Computed values

CdGeBr4 in C2/m by rev-vdW-DF2 → bulk modulus 19 GPa
CrTi₂SiC₄ in P3m1 by SCAN → magnetic moment 0.25 μ_B/atom
BaBF₅ in Pmn2₁ by PBEsol → m_e* 0.56 m₀
Mg₂Ag₃Cd₃ in P6̄m2, -0.8% uniaxial strain along [1-100] by PET-OMAD-S (machine-learned potential) → volume per atom 18.3 Å3/atom
V3CuN in Pm-3m, on the lattice of Co3CuN by LDA → calculated E_g 0.00 eV
anti-La2O3-type trimagnesium dinitride by mBJ → m_e* 0.26 m₀
calcium pentafluoroaluminate (CaAlF₅) in Immm by AM05 (remark: doubtful: it includes the strain energy of another functional's geometry) → ΔH_f -3.71 eV per atom
TaMoS₂Se₂, 2D form by HSE06 (remark: doubtful) → work function 6.02 eV
rock-salt indium monoarsenide, at 4 GPa by HSE06 → volume per atom 21.7 Å3/atom [measured: InAs (F-43m) at ambient pressure: volume = 27.79 Å³/atom (diffraction)]
Hf₄NiGa in P4/mcc by r²SCAN → volume per atom 18.7 Å3/atom
Hf₂TeSe₆ in P3̄1m by HSE06+D3(BJ) → calculated minimum vertical band gap 2.175 eV
Y₂SeO₆ in I4̄2m, -3% biaxial strain in the (110) plane, other dimensions held by PET-MAD-S 1.6 (machine-learned potential) → strain energy 25.47 meV atom⁻¹, average in-plane normal stress (+ tensile, − compressive) -10.85 GPa
chromium(II) pyrophosphate (Cr₂P₂O₇) in C2/m by HSE06 → calculated E_g 3.85 eV
C₈H₆S₂ in P2₁/c, +2.4% shear strain between [001] and [010] by HSE06+D3(BJ) → calculated minimum vertical band gap 3.488 eV, strain energy 0.140 meV atom⁻¹, shear stress τ 0.144 GPa
Ca₄Bi₄O₈IBr₃ in Cm, -1.5% biaxial strain in the (010) plane by r²SCAN → volume per atom 20.0 Å3/atom
AsSbSeTe₂ in R3m by HSE06+D3(BJ) → calculated E_g 0.30 eV
D019 MoIr₃, -1% biaxial strain in the (0001) plane by r²SCAN → (0001) out-of-plane strain 0.633 %
Co2Pd2Cu in I4mm by PET-OMat-S (machine-learned potential) → bulk modulus 167 GPa
C₆H₁₄As₄O₄Te₂ in P1̄ by rVV10 → volume per atom 14.7 Å3/atom
Fe₂Ru₉Cu in P4/mmm, -1.5% biaxial strain in the (001) plane by PBEsol → cell length a 3.649 Å, c lattice constant 11.31 Å, volumetric mass density 11.96 g cm⁻³, average nearest-neighbour interatomic distance 2.566 Å, shortest Ru nearest-neighbour distance 2.552 Å, longest Ru–X distance (X = first-shell neighbor) 2.669 Å
SrNiSO₆ in P312 by PBEsol → bulk modulus 128 GPa
Y₂FeAu in P4/mmm by WC (remark: doubtful) → DOS within ~0.2 eV of E_F 1.055 states/eV per atom, mean carrier speed at the Fermi energy 3.275 10⁵ m/s, maximum site-projected spin moment 1.595 μ_B
BePbPSb in Cc by PBEsol (remark: without LO-TO splitting) → maximum zone-center phonon frequency (no LO-TO splitting) 608 cm-1
Ti₃NbAl₈ in Cm, +2% uniaxial strain along [010], other dimensions held by BEEF-vdW → DOS within ~0.4 eV of E_F 0.463 states/eV per atom